{"compound": "TaSiC2", "space_group": "R3m", "system": "(11-20) facet, 8.0 Å film", "method": "DFT (r2SCAN)", "work function [eV]": 4.16}
{"compound": "2H-VTe2", "space_group": "P63/mmc", "system": "2D form, 4 layers", "method": "DFT (LDA)", "remark": "doubtful: it includes the strain energy of another functional's geometry", "cleavage energy [J/m²]": 0.33}
{"compound": "Al2CuMg", "space_group": "Cmcm", "system": "(001) facet, 10.7 Å film", "method": "DFT (LDA)", "density of states within about 0.2 eV of the Fermi level [states/eV per atom]": 0.422}
{"compound": "TaNbP2", "space_group": "Imm2", "system": "(100) surface, 9.9 Å film", "method": "PET-OMat-S (machine-learned potential)", "surface energy [J/m²]": 2.57}
{"compound": "CdTe", "system": "(110) facet, 6.9 Å film", "method": "DFT (r2SCAN)", "ionization potential [eV]": 5.46, "experiment": "ionisation energy 5.78 eV ((110) face)"}
{"compound": "ReMoS4", "space_group": "C2/m", "system": "2D form, 1 layer", "method": "rev-vdW-DF2", "density of states within about 0.2 eV of the Fermi level [states/eV per atom]": 0.519}
{"compound": "ordered Ga0.125Al0.875N", "space_group": "Cm", "system": "Si atom occupying a N lattice site (SiN) (site 4 of 8), 6.25% Si", "method": "DFT (r2SCAN)", "calculated gap between filled and empty levels [eV]": 0.000}
{"compound": "ZrTiGe2", "space_group": "P-6m2", "system": "(11-20) surface, 7.9 Å film", "method": "DFT (PBEsol)", "density of states within about 0.2 eV of the Fermi level [states/eV per atom]": 0.658}
{"compound": "ZnLi2Si3", "space_group": "P3m1", "system": "(11-20) facet, 8.1 Å film", "method": "DFT (PBEsol)", "work function [eV]": 3.96}
{"compound": "CoTiSi", "space_group": "P-62m", "system": "Ru atom occupying a Co lattice site (RuCo), 16.7% Ru", "method": "DFT (PBEsol)", "lattice constant a [Å]": 6.046, "lattice constant c [Å]": 3.677, "mean distance from the doped site to its 12 nearest neighbours [Å]": 2.649, "change in volume per atom [%]": 2.096}
{"compound": "ordered SnS1.5Se0.5", "space_group": "Imm2", "system": "neutral antisite S on the Se sublattice (SSe), 24-atom cell", "method": "HSE06@PBE", "calculated widest gap near the Fermi level [eV]": 1.408, "calculated gap between filled and empty levels [eV]": 1.408}
{"compound": "Sr2CuO3", "space_group": "Immm", "method": "SevenNet-0 (machine-learned potential)", "volume [Å³ per atom]": 14.9, "experiment": "volume 14.54 Å³/atom (diffraction)"}